Si5C (space group P-6m2), O substituting for C, 16.7% O | DFT-PBEsol | lattice parameter a 3.575 Å | cell parameter along the c axis 17.88 Å | average distance from the dopant site to its 4 nearest neighbors 2.143 Å | relative variation of the volume per atom -0.868 %
Ag6Zn6Sn (space group C2/m) | DFT (r2SCAN) | lattice parameter a 10.79 Å | lattice parameter b 8.857 Å | cell parameter along the c axis 5.130 Å
Cu$_{2}$ZnSnSSe$_{3}$ (space group P1) | DFT (r2SCAN) | lattice parameter a 5.626 Å | lattice parameter b 5.629 Å | cell parameter along the c axis 6.872 Å
Ba$_{2}$ThCu$_{2}$S$_{5}$ (space group C2/m) | hybrid DFT (HSE06) | lattice parameter a 13.68 Å | lattice parameter b 4.141 Å | cell parameter along the c axis 9.456 Å | ρ$_{calc}$ 5.460 g/cm^3 | average nearest-neighbour interatomic distance 2.547 Å | lattice angle β of the conventional cell 115.6 degrees [experimental value: a = 13.562, b = 4.116, c = 9.355 Å (100 K, X-ray diffraction, on the paper's own axes)]
NiCo$_{2}$Ge$_{2}$ (space group P-6m2), substitutional gold impurity at the nickel site, 1 out of 6 | DFT (r2SCAN) (remark: not the ground state) | lattice parameter a 3.942 Å | cell parameter along the c axis 4.972 Å | average distance from the dopant site to its 11 nearest neighbors 2.638 Å | relative variation of the volume per atom 4.342 %
Pb$_{3}$SnSe$_{4}$ (space group I4/mmm) | DFT (r2SCAN) | lattice parameter a 6.140 Å | cell parameter along the c axis 12.29 Å
alpha-Ga$_{2}$O$_{3}$, substitutional phosphorus impurity at the oxygen site, 1 out of 24 | hybrid DFT (HSE06) | lattice parameter a 5.062 Å | cell parameter along the c axis 13.60 Å | average distance from the dopant site to its 4 nearest neighbors 2.258 Å | relative variation of the volume per atom 4.476 %
Ni$_{2}$AlO$_{4}$ (space group I4$_{1}$/amd), substitutional zinc impurity at the aluminum site, 1 out of 4 | DFT (r2SCAN) | lattice parameter a 5.747 Å | cell parameter along the c axis 8.082 Å | average distance from the dopant site to its 4 nearest neighbors 1.965 Å | relative variation of the volume per atom 0.764 %
ZrTi$_{4}$Pt$_{3}$Si$_{8}$ (space group Pm), substitutional palladium impurity at the platinum site (site 2 of 3), 1 out of 6 | DFT (r2SCAN) | lattice parameter a 7.172 Å | lattice parameter b 3.648 Å | cell parameter along the c axis 9.488 Å | average distance from the dopant site to its 7 nearest neighbors 2.586 Å | relative variation of the volume per atom 0.051 %
SrAgSi (space group P6$_{3}$/mmc), substitutional barium impurity at the strontium site, 1 out of 8 | DFT (r2SCAN) | lattice parameter a 4.349 Å | cell parameter along the c axis 9.384 Å | average distance from the dopant site to its 12 nearest neighbors 3.476 Å | relative variation of the volume per atom 1.389 %
rhombohedral LaCuO$_{3}$ | DFT (r2SCAN) | lattice parameter a 5.489 Å | cell parameter along the c axis 13.17 Å [experimental value: a = 5.499, c = 13.217 Å (trigonal)]
CaLa$_{4}$Se$_{5}$ (space group I4/m) | DFT (r2SCAN) | lattice parameter a 9.605 Å | cell parameter along the c axis 6.076 Å
CsK$_{2}$OsO$_{4}$ (space group I-4m2), substitutional iridium impurity at the osmium site, 1 out of 4 | DFT (r2SCAN) | lattice parameter a 6.435 Å | cell parameter along the c axis 7.675 Å | average distance from the dopant site to its 4 nearest neighbors 1.879 Å | relative variation of the volume per atom -0.013 %
TiCu2Ge (space group P4/mmm), Si substituting for Ge, 25% Si | DFT (r2SCAN) | lattice parameter a 3.675 Å | cell parameter along the c axis 3.984 Å | average distance from the dopant site to its 12 nearest neighbors 2.650 Å | relative variation of the volume per atom -1.050 %
Cs$_{4}$AuH$_{3}$ (space group Pmmm), substitutional mercury impurity at the gold site, 1 out of 4 | DFT (r2SCAN) | lattice parameter a 4.547 Å | lattice parameter b 6.791 Å | cell parameter along the c axis 9.700 Å | average distance from the dopant site to its 6 nearest neighbors 3.634 Å | relative variation of the volume per atom 0.152 %
In7NP6 (space group Imm2) | DFT (r2SCAN) | lattice parameter a 4.084 Å | lattice parameter b 28.74 Å | cell parameter along the c axis 5.738 Å
ordered W$_{0.5}$Mo$_{0.5}$Ge, film, in (11-20) orientation,, ≈10-Å-thick layer | DFT-PBEsol | lattice parameter a 5.484 Å | lattice parameter b 7.169 Å | average nearest-neighbour interatomic distance 2.517 Å | thickness between the outermost atoms 8.719 Å
SrMg$_{2}$Sn$_{2}$ (space group P4/nmm) | DFT (r2SCAN) | lattice parameter a 4.790 Å | cell parameter along the c axis 12.17 Å | ρ$_{calc}$ 4.445 g/cm^3 | average nearest-neighbour interatomic distance 2.996 Å | shortest interatomic distance 2.751 Å
Ba$_{5}$Ga$_{5}$Si (space group P-6m2), substitutional germanium impurity at the silicon site, 1 out of 4 | DFT (r2SCAN) | lattice parameter a 5.921 Å | cell parameter along the c axis 10.86 Å | average distance from the dopant site to its 5 nearest neighbors 3.462 Å | relative variation of the volume per atom 0.134 %
RbNbCl6 (space group R-3m) | hybrid DFT (HSE06) | lattice parameter a 10.02 Å | cell parameter along the c axis 8.736 Å | ρ$_{calc}$ 2.566 g/cm^3 | average nearest-neighbour interatomic distance 2.505 Å | shortest interatomic distance 2.354 Å
ordered Hf$_{0.5}$Ti$_{2.5}$N$_{2}$ (space group P-1), substitutional sulfur impurity at the nitrogen site (next to 1 Hf and 5 Ti), 1 out of 12 | DFT (r2SCAN) | lattice parameter a 3.081 Å | lattice parameter b 6.082 Å | cell parameter along the c axis 6.866 Å | average distance from the dopant site to its 6 nearest neighbors 2.321 Å | relative variation of the volume per atom 3.076 %
PtBi2 (space group P-3m1), Sb substituting for Bi, 8.33% Sb | DFT (r2SCAN) | lattice parameter a 4.100 Å | cell parameter along the c axis 5.576 Å | average distance from the dopant site to its 3 nearest neighbors 2.662 Å | relative variation of the volume per atom -1.503 %
Zr$_{2}$Pt$_{9}$Sn (space group P4/mmm), substitutional nickel impurity at the platinum site (site 2 of 4), 1 out of 18 | DFT (r2SCAN) | lattice parameter a 4.005 Å | cell parameter along the c axis 12.07 Å | average distance from the dopant site to its 12 nearest neighbors 2.806 Å | relative variation of the volume per atom -1.016 %
TiNi$_{12}$ (space group I4/mmm), substitutional cobalt impurity at the nickel site (12-fold site), 1 out of 24 | DFT (r2SCAN) | lattice parameter a 7.980 Å | cell parameter along the c axis 4.586 Å | average distance from the dopant site to its 12 nearest neighbors 2.506 Å | relative variation of the volume per atom 0.181 %
Hf$_{2}$CN (space group I4$_{1}$/amd) | DFT (r2SCAN) | lattice parameter a 4.576 Å | cell parameter along the c axis 9.207 Å
KLaFe2O6 (space group P4/mmm), Zn substituting for Fe, 1 in 8 | DFT (r2SCAN) | lattice parameter a 3.840 Å | cell parameter along the c axis 7.674 Å | average distance from the dopant site to its 6 nearest neighbors 2.053 Å | relative variation of the volume per atom 0.072 %
MgZn$_{2}$WO$_{6}$ (space group R3), substitutional indium impurity at the zinc site (3-fold site), 1 out of 8 | DFT (r2SCAN) | lattice parameter a 5.197 Å | cell parameter along the c axis 13.84 Å | average distance from the dopant site to its 3 nearest neighbors 2.083 Å | relative variation of the volume per atom 1.392 %
MgB$_{4}$ (space group Pnma), substitutional strontium impurity at the magnesium site, 1 out of 8 | DFT (r2SCAN) | lattice parameter a 5.467 Å | lattice parameter b 4.395 Å | cell parameter along the c axis 7.601 Å | average distance from the dopant site to its 5 nearest neighbors 2.613 Å | relative variation of the volume per atom 2.800 %
Na$_{3}$TlI$_{4}$ (space group Cmmm), substitutional tellurium impurity at the iodine site (next to 5 Na and 1 Tl), dopant: Te, 25% | DFT (r2SCAN) | lattice parameter a 9.678 Å | lattice parameter b 13.12 Å | cell parameter along the c axis 4.389 Å | average distance from the dopant site to its 6 nearest neighbors 3.248 Å | relative variation of the volume per atom -4.513 %
ScCoGe (space group P-62m) | DFT-PBEsol | lattice parameter a 6.365 Å | cell parameter along the c axis 3.777 Å | ρ$_{calc}$ 6.636 g/cm^3 | average nearest-neighbour interatomic distance 2.518 Å | shortest interatomic distance 2.409 Å
Y$_{2}$GeO$_{5}$ (space group C2/c), substitutional cobalt impurity at the germanium site, 1 out of 4 | DFT (r2SCAN) | lattice parameter a 14.90 Å | lattice parameter b 6.814 Å | cell parameter along the c axis 10.43 Å | average distance from the dopant site to its 4 nearest neighbors 1.783 Å | relative variation of the volume per atom -0.678 %
Ga$_{4}$N$_{3}$P (space group Pm), substitutional oxygen impurity at the nitrogen site (site 3 of 3), 1 out of 12 | DFT (r2SCAN) | lattice parameter a 5.469 Å | lattice parameter b 3.374 Å | cell parameter along the c axis 5.873 Å | average distance from the dopant site to its 4 nearest neighbors 2.091 Å | relative variation of the volume per atom 1.194 %